Calculated properties

Y/Ta co-substituted Pca2₁ HfO2 (Y on 6.25% of cation sites, Ta on 6.25% of cation sites), zero stress, single Hf28Y2Ta2O64 SQS cell, homogeneous polarization switching with polar and spacer layers interchanged / r2SCAN+rVV10 (remark: not checked against measurements) / end-point energy difference of the switching path (final minus initial) at fixed dopant arrangement: -1.8 meV per formula unit / half the switched polarization along c: 53.7 μC cm⁻²
oxygen interstitial (O_i) in amorphous In-Ga oxide with In:Ga = 1:5, at a site where it rests at charge 0 as a peroxide ion, with O bonded to Ga at 1.88 Å, Ga at 1.96 Å, and O bonded to Ga at 1.87 Å / HISS (remark: a learned potential made the glass; not checked against measurements, and a related check on crystals missed; one site in one model) / E_CBM - E(0/2−): 1.54 eV / E(0/2−) - E_VBM: 2.24 eV
Ru in P6_3/mmc, hexagonal, migration of a substitutional Cr impurity atom into a neighboring V_Ru, jump vector (1, 1, 0) in fractional coordinates, jump length 2.7 Å / DFT (r2SCAN) (remark: not checked against measurements) / migration barrier: 1.44 eV
melt-quenched amorphous InGaZnO4 (quench rate 3 K/ps), O atom (bonded to 2 Ga and 2 Zn; 2.72 Å from the defect) at an O vacancy holding one H (charge -1; as H on metal; the missing O was bonded to 2 In, 1 Ga and 1 Zn; nearest metals Zn at 1.7 Å, Ga at 1.7 Å, In at 2.0 Å, In at 2.3 Å and Zn at 3.2 Å) / HSE06 on r2SCAN geometries (remark: such values missed their lab check; a learned potential made the glass; it may ionize in a larger cell; metals trap two of the electrons, and in HSE06 such forms are almost never as stable as charge +1) / ¹⁷O quadrupole coupling constant (C_Q): 3.54 MHz
reaction AlF3(g) + SiH4(g) → Al(SiH3)F2(g) + HF(g) / transition-state theory with Eckart tunneling on PW6B95-D3(BJ)//ωB97X-D3(BJ) (remark: not checked against measurements) / log10 of the high-pressure-limit rate constant (cm³ molecule⁻¹ s⁻¹) at 100 °C: -34.0 / log10 of the high-pressure-limit rate constant (cm³ molecule⁻¹ s⁻¹) at 200 °C: -29.4 / log10 of the high-pressure-limit rate constant (cm³ molecule⁻¹ s⁻¹) at 300 °C: -26.3 / log10 of the high-pressure-limit rate constant (cm³ molecule⁻¹ s⁻¹) at 400 °C: -24.1
gas-phase reaction NBr2 → NBr + Br / CCSD(T)//PBE0-D3(BJ) (remark: not checked against measurements) / bond dissociation enthalpy, ΔH_298: 149.4 kJ mol⁻¹
Br atom loss from gas-phase TeO2Br⁻ to give TeO2⁻ / ωB97M-V//ωB97X-D3(BJ) (remark: not checked against measurements) / E_diss at 0 K: 2.82 eV
AlH2(N(CH3)2)* → AlH(N(CH3)2)* + H* on Al-terminated Al3Ti(110) / r2SCAN+rVV10//rev-vdW-DF2 (remark: the same calculation in rev-vdW-DF2 missed its lab check) / Ea from the adsorbed reactant: 0.43 eV / Ea,app (from the gas-phase reactant): -2.09 eV
hydroxyl-covered (0001) face of alpha-Al2O3 bearing 15.3 bridged OH groups per square nanometre, C atom (in a molecule with no bond to the surface; bonded to H, O and 2 C) of intact adsorbed iPrOH, adsorbed at a surface density of 0.73 × 10¹⁴ per cm² / r2SCAN ΔSCF on r2SCAN+rVV10 geometries (remark: not checked against measurements) / core-level C 1s binding-energy shift (relative to C bonded to H, O and 2 C in gaseous iPrOH): -1.08 eV / initial-state part of the C 1s shift (relative to C bonded to H, O and 2 C in gaseous iPrOH): -0.17 eV / final-state (screening) part of the C 1s shift (relative to C bonded to H, O and 2 C in gaseous iPrOH): -0.91 eV
(Lu, Nb):ZrO2, antipolar orthorhombic Pbca, Lu/(all cations) = 3.12%, Nb/(all cations) = 3.12%, cell and ions relaxed to zero stress, single Zr30LuNbO64 SQS cell / HSE06 on r2SCAN+rVV10 geometries (remark: not checked against measurements) / calculated energy band gap (counting any defect levels): 4.73 eV
amorphous 10:1:1 indium-gallium-zinc oxide, O atom (bonded to 4 In; 3.44 Å from the defect) at an O vacancy (charge 0; the missing O was bonded to 2 In and 1 Ga; nearest metals In at 1.7 Å, In at 1.8 Å, Ga at 2.2 Å, In at 3.6 Å and Zn at 3.8 Å) / DFT (r2SCAN) (remark: not checked against measurements; a learned potential made the glass; it may ionize in a larger cell; with the core hole its sign may differ) / initial-state chemical shift of the O 1s binding energy from its mean in the defect-free film: -0.29 eV / defect-induced initial-state shift in the O 1s binding energy of the same atom: -0.14 eV
gas-phase reaction Al(hfac)I2 → Al(hfac)I + I, hfac: hexafluoroacetylacetonate / ωB97M(2)//PBE0-D3(BJ) (remark: not checked against measurements) / reaction enthalpy at 298 K: 285.2 kJ mol⁻¹
amorphous TiO2 with 4.1 OH per nm², reaction [C6H5N]H* + Ru(EtCp)2 → [C6H5N]Ru(EtCp)* + EtCpH (Ru(EtCp)2 = bis(ethylcyclopentadienyl)ruthenium) at a full inhibitor layer of aniline (bound by aniline + OH* → C6H6N* + H2O; 2.7 per nm²), 1.46 nm² cell / r2SCAN+rVV10 (remark: not checked against measurements; an unconfirmed saddle; one patch of a glass that a learned potential made) / apparent activation energy relative to the separated reactants: 1.39 eV / activation energy from the adsorbed state: 2.49 eV
reaction Ir(acac)3* → Ir(CH3C(O)CC(CH3)O)(acac)2* + H* on Ir(111) precovered with 15.5 Si per nm², 1.61 nm² cell, acac: acetylacetonate / optB88-vdW//rev-vdW-DF2 (remark: the same calculation in rev-vdW-DF2 missed its lab check on clean surfaces' barriers) / Ea from the adsorbed reactant: 0.61 eV / Ea,app (from the gas-phase reactant): -0.27 eV
the reaction Rh(CF3C(O)CC(CF3)O)* → Rh* + CF3C(O)CC(CF3)O* on Rh(111) / r2SCAN+rVV10//rev-vdW-DF2 (remark: the same calculation in rev-vdW-DF2 missed its lab check; the slab's lower magnetic state isn't used) / Ea from the adsorbed reactant: 0.62 eV
a-In-Ga-O (cation ratio In:Ga = 1:2), Ga atom (bonded to 4 O at 1.83 to 1.91 Å), quenched, defect-free, sample ID 2 / LAK on r2SCAN geometries (remark: such values missed their lab check; a learned potential made the glass) / nuclear quadrupole coupling constant C_Q of ⁷¹Ga: -15.5 MHz
amorphous HfO2 surface with OH at an areal density of 6.7 nm⁻², C atom (in CO2; bonded to 2 O, and to O of the surface) of reacted CO2 (turned into CHO3 (with OH from the slab, on Hf)), adsorbed at a surface density of 0.84 × 10¹⁴ per cm² / r2SCAN ΔSCF on r2SCAN+rVV10 geometries (remark: not checked against measurements; one small patch, and a learned potential made the glass; other products may be lower; less sure, as electrons probably drifted into a level that the hole pulls down) / C 1s chemical shift referenced to the carbon atom bonded to 2 O in the free CO2 molecule: -3.47 eV / core-hole screening part of the C 1s CLS relative to C coordinated to 2 O in an isolated CO2 molecule: -2.53 eV
*MoF5 + *Si → *MoF4 + *SiF on Mo(110) / RPBE//rev-vdW-DF2 (remark: this method puts whole depositions too far uphill) / surface reaction energy ΔE, each adsorbate in its own cell: -0.89 eV
TiSi2 in Fddd, C54 structure, axes b < a < c / DFT (PBEsol) / unit-cell edge length a: 8.185 angstrom / b-axis lattice constant: 4.764 angstrom / length of lattice vector c: 8.499 angstrom; vs expt.: a = 4.8, b = 8.27, c = 8.55 Å (quoted from Rosenkranz and Frommeyer, on the paper's own axes)
Si(111), with one CH3 on each top Si atom, etch step (*Si)3Si(CH3) + H2O(g) → (*Si)2Si(CH3)(OH) + *SiH (H2O breaking the Si-Si back bond), 1.15 nm² cell / RPBE//r2SCAN+rVV10 (remark: r2SCAN+rVV10 missed its lab check on barriers) / activation barrier relative to the adsorbed reactants: 3.31 eV / ETS (relative to separated reactants): 3.34 eV / activation energy of the reverse reaction: 1.76 eV / overall barrier height (largest energy of any state relative to any preceding state): 3.34 eV
wurtzite AlN with Be on 25% of the cation sites and Sn on 25% of the cation sites, stress-free, one quasi-random Al24Be12Sn12N48 cell, single domain / DFT (r2SCAN) (remark: the same calculation in r2SCAN+rVV10 missed its lab check) / piezoelectric strain coefficient d33: 6.7 pm/V / piezoelectric strain coefficient d31: -2.8 pm/V / piezoelectric strain coefficient d15: -1.9 pm/V / d33,f piezo coefficient of a clamped thin film (c-axis direction): 4.90 pm/V
gaseous La(SMe)3, name: tris(methanethiolato)lanthanum / PBE0-D3(BJ)//ωB97X-D3(BJ) (remark: not checked against measurements) / VIE: 8.06 eV / adiabatic ionisation potential (AIP): 7.51 eV / EA_v: 0.85 eV / EA (adiabatic): 0.93 eV / vertical detachment energy of the anion: 1.01 eV
aqueous [Ti(NO2)(OH)3(H2O)], octahedral, singlet, ligand bound by 2 O; ligand, in any protonation state: nitrite / B3LYP-D4/C-PCM with 12 explicit outer waters / dav(Ti–O_ligand): 2.417 angstrom / average Ti–OH bond length: 1.812 angstrom / average Ti–O distance to the coordinated water molecules: 2.117 angstrom / number of solute–H···OH₂ hydrogen bonds to the outer waters: 5 / number of hydrogen bonds donated to the solute by outer-shell water molecules: 4
gaseous MnO3, name: manganese trioxide / ωB97M-V//ωB97X-D3(BJ) (remark: not checked against measurements; unsure, as CCSD(T) disagrees; the double hybrid and the other functionals disagree; spin-contaminated) / IP_ad (cation rearranges during geometry optimization): 10.16 eV
gas-phase reaction Hf(MeCp)(NH2)3 → Hf(MeCp)(NH2)2 + NH2 / a collision-limit estimate on ωB97M-V//PBE0-D3(BJ) (remark: not checked against measurements) / log10(k∞,max/s⁻¹) at 200 °C: -28.3 / log10(k∞,max/s⁻¹) at 300 °C: -20.1 / log10(k∞,max/s⁻¹) at 400 °C: -14.4
Ti on B's site in free-standing monolayer h-BN / r2SCAN+rVV10 + SOC (remark: such values missed their lab check) / E(+/0) - E_VBM: 1.13 eV / ε(+1/0) vs. vacuum: -4.91 eV
amorphous In-Ga-Zn oxide (In:Ga:Zn = 1:1:4), Zn atom (bonded to 4 O; 3.50 Å from the defect) at an O vacancy (charge 0; the missing O was bonded to 1 In, 1 Ga and 1 Zn; nearest metals Ga at 1.4 Å, Zn at 1.5 Å, In at 2.8 Å, Ga at 3.3 Å and Zn at 3.5 Å) / DFT (r2SCAN) (remark: not checked against measurements; a learned potential made the glass; with the core hole its sign may differ) / initial-state chemical shift of the Zn 1s binding energy from its mean in the defect-free film: 0.26 eV / defect-induced initial-state shift in the Zn 1s binding energy of the same atom: -0.02 eV
ZrN in Fm-3m, cubic, C bound to the N vacancy, C coordinated by 6 Zr, vacancy formation energy included, referenced to diamond and elemental N / PBEsol on rescaled r2SCAN geometries (remark: not checked against measurements) / E_sol (no ZPE): 1.74 eV
W at the Mo(110)/β-Si3N4(0001) coincidence interface, site of lowest segregation energy, one solute atom per 1.05 nm², near-coincidence match of 15:2 surface cells, in-plane rotation 19.5°, misfit accommodated by straining Si3N4 3.6% and 1.5% / DFT (r2SCAN) (remark: an idealized interface, with no sites tried inside the Si3N4) / shortest W-Mo distance from the solute: 2.69 angstrom / net Bader charge of the W solute: -0.11 e / m_Hirshfeld of the W solute: 0.00 μ_B / Voronoi cell volume of the W solute: 15.6 Å³
a single S adatom on bare θ-TaN(0001), ending in Ta / rev-vdW-DF2 (remark: the same calculation in r2SCAN+rVV10 missed its lab check on barriers) / minimum activation energy for surface diffusion by hopping: 0.731 eV
β-Si3N4(0001) with 6.0 NH2 and 6.0 NH per nm², band of the Si-N stretch of NH2 bonded to Si (mixed with the motion of the slab's own bonds; one mode per cell) at the reacting site before the step N-H* + SiMe3Cl → N-SiMe2Cl* + CH4, 1.5 nm² cell / rev-vdW-DF2 (remark: such values missed their lab check in r2SCAN+rVV10) / harmonic frequency: 813 cm^-1
fluorinated monoclinic ZrO2(-111), with 18.0 F per nm², reaction Zr* + 4 F* + 2 Hacac(g) → Zr vacancy + ZrF2(acac)2(g) + 2 HF(g) at a top Zr atom (originally bonded to already come out onto the surface, 6.4 Å from its site, and has 6 F), in a rebuilt form of the surface, 1.33 nm² cell / ωB97M-V//r2SCAN+rVV10 (remark: r2SCAN+rVV10 missed its lab check on which materials etch; the surface has many rebuilt forms, and lower ones may exist; the surface is metastable, as it has a lower form) / net reaction energy per atom removed: 1.93 eV